DFT results

tetragonal Sr$_{4}$BaS$_{5}$ (I4/mmm) by LDA => volume 26.8 Å³/atom
β-lithium aluminide, under biaxial strain of +0.75% in the (110) plane by HSE12 (remark: doubtful: the k-mesh, or the interpolation on it, may be too coarse) => density of states within about 0.2 eV of the Fermi level 0.103 states/eV per atom
Hf3ScTi4As4 (I4mm) by PBEsol => lowest optical phonon at the zone centre (negative if imaginary) 99.20 cm⁻¹
orthorhombic Ca$_{4}$TeSeF$_{4}$ (Cmmm) by r2SCAN+D3(BJ) => static dielectric constant 14.6
tetragonal CdZnS$_{2}$ (P-4m2), at 0.5 gigapascals by r2SCAN => lattice constant a 3.946 Å, lattice constant c 5.699 Å, density 4.527 g/cm³, mean distance to the nearest neighbour 2.393 Å, shortest distance from S to its first shell of neighbours 2.348 Å, longest distance from S to its first shell of neighbours 2.525 Å
alpha-tin, under biaxial strain of -1% in the (110) plane by LAK => volume 37.5 Å³/atom [measured: unstrained Sn (Fd-3m): volume 34.19 Å³/atom (diffraction)]
rhombohedral GeBi$_{2}$Te$_{4}$ (R-3m), at 1.5 gigapascals by r2SCAN+rVV10 => volume 31.2 Å³/atom [measured: GeBi2Te4 (R-3m) at ambient pressure: volume 29.61 Å³/atom (diffraction)]
Na3In3SeS5 (P31m), at 1.5 GPa by PET-OMAD-S (machine-learned potential) => volume 20.8 Å³/atom